When ordered MgZnSn0.5Ge0.5O4 [C2/m] is calculated with HSE12, the volume per atom is 11 Å³/atom.

We ran HSE06 on SrPtCuZn [R3m] (uniaxial strain ∥ [1-100]: +0.8%) and found that its volume per atom is 22 Å³/atom.

We ran r²SCAN+D3(BJ)-ATM on Mg2CdZnTe2Se2 [Pmm2] and found that its volume per atom is 29 Å³/atom.

We ran PBEsol on B5AlP4As2 [P3m1] and found that its volume per atom is 13 Å³/atom.

We ran PET-OMat-S (machine-learned potential) on Al5P3NSb [R3m] and found that its volume per atom is 20 Å³/atom.

We ran PET-MAD-S 1.6 (machine-learned potential) on ordered Rb0.5K0.5AuSe0.5S0.5 [Amm2] (under biaxial strain of +1% in the (001) plane) and found that its volume per atom is 31 Å³/atom.

We ran HSE06 on Nb3Rh [Pm-3n] (-0.5% uniaxial strain along [110]) and found that its volume per atom is 17 Å³/atom. In the lab, unstrained Nb3Rh (Pm-3n) shows a volume of 16.73 Å³/atom (diffraction).

We ran PET-OMat-S+D3(BJ) (machine-learned potential) on BCl3 (boron trichloride) [P63/m] (pressure: 4 GPa) and found that its volume per atom is 20 Å³/atom. In the lab, BCl3 (P63/m) at ambient pressure shows a volume of 26.21 Å³/atom (diffraction).

When Rh2PdAl3 [P4/mmm] is calculated with PBEsol, the volume per atom is 13 Å³/atom.

We ran HSE06 on TiWCoCu [Pmmm] (uniaxial strain ∥ [001]: +1%) and found that its volume per atom is 13 Å³/atom.

When Cs2AgAuTiS4 [C222] (pressure: 1 GPa) is calculated with PBEsol, the volume per atom is 26 Å³/atom.

When ThNBr (thorium nitride bromide) [P4/nmm] (under biaxial strain of -1.5% in the (001) plane) is calculated with HSE06 (remark: doubtful: it relaxed to a cell whose proportions differ from the given one's by over 8%), the volume per atom is 24 Å³/atom.